BLYP run on indium gallium aluminum antimonide (InGa₃Al₂Sb₆) (space group P3m1) finished: mean atomic volume = 33.2 Å³ per atom
MACE-MPA-0 (machine-learned potential) run on Y3Ir2Au (space group P4/mmm) finished: mean atomic volume = 21.4 Å³ per atom
DFT-LDA run on aluminum gallium nitride (AlGa₅N₆) (space group R3) finished: mean atomic volume = 10.9 Å³ per atom
r²SCAN+rVV10 run on W₃Se₂Te₄ (space group P-6m2), under uniaxial strain of -0.8% in the [0001] direction finished: mean atomic volume = 24.5 Å³ per atom
vdW-DF3-opt2 run on Ta₂Si (ditantalum silicide) (space group I4/mcm), under biaxial strain of +3% in the (001) plane finished: mean atomic volume = 16.6 Å³ per atom
HSE06 hybrid DFT run on titanium niobium gallium carbide (TiNbGaC) (space group P6₃mc) finished: mean atomic volume = 13.8 Å³ per atom
r2SCAN meta-GGA run on BaSb₂Al₂O₇ (space group R32), under uniaxial strain of +1.2% in the [11-20] direction finished: mean atomic volume = 17.3 Å³ per atom
r²SCAN+rVV10 run on MgSiSb₂ (space group I-42d) finished: mean atomic volume = 29.9 Å³ per atom
mBEEF run on Ca4PSbBr2 (space group P2/m) finished: mean atomic volume = 30.6 Å³ per atom
PET-OMat-S (machine-learned potential) run on V2CGe (space group P63/mmc) finished: mean atomic volume = 11.9 Å³ per atom
PET-OMat-S (machine-learned potential) run on strontium copper platinum germanide (SrCuPtGe₂) (space group I-4m2) finished: mean atomic volume = 19.8 Å³ per atom
r²SCAN0 run on gallium aluminum arsenide (GaAl₂As₃) (space group P6₃mc) finished: mean atomic volume = 22.4 Å³ per atom
MACE-MPA-0 (machine-learned potential) run on Sc₄SnN₂Se (space group P-6m2) finished: mean atomic volume = 16.4 Å³ per atom
r2SCAN meta-GGA run on Al₂Tl₂OSe₃ (space group P3m1) finished: mean atomic volume = 20.7 Å³ per atom
r²SCAN+rVV10 run on Mn₂B₂Si (space group Cmmm), under biaxial strain of -1.6% in the (001) plane finished: mean atomic volume = 8.1 Å³ per atom
DFT (PBEsol) run on intermetallic Ta₂Li (space group P2₁/m) finished: mean atomic volume = 17.4 Å³ per atom
DFT (PBEsol) run on intermetallic Nb₃Rh (space group Fm-3m) finished: mean atomic volume = 16.3 Å³ per atom [measured: Nb3Rh (Pm-3n): volume 16.73 Å³/atom (diffraction)]
DFT-LDA run on BaTiS₃ (barium titanium sulfide) (space group R-3c) finished: mean atomic volume = 21.1 Å³ per atom [measured: BaTiS3 (P63/mmc): volume 22.92 Å³/atom (diffraction)]
MACE-MPA-0 (machine-learned potential) run on Ti (titanium) (space group P6/mmm) finished: mean atomic volume = 17.0 Å³ per atom [measured: Ti (P63/mmc): volume 17.66 Å³/atom (diffraction)]
HSE06 hybrid DFT run on niobium molybdenum nitride (NbMoN) (space group Pmn2₁) finished: mean atomic volume = 12.5 Å³ per atom
DFT (PBEsol) run on CuAuCdGeS₃Te (space group P1), P = 4 GPa finished: mean atomic volume = 21.0 Å³ per atom
DFT (PBEsol) run on Pb3Sn3S2Se4 (space group P-3m1) finished: mean atomic volume = 26.4 Å³ per atom
PET-OMAD-S (machine-learned potential) run on intermetallic NbPd₂Al₃ (space group P4/mmm) finished: mean atomic volume = 14.9 Å³ per atom
EAM (force field) run on intermetallic Co₂FeAl (space group Fm-3m), under uniaxial strain of -1.2% in the [001] direction finished: mean atomic volume = 12.1 Å³ per atom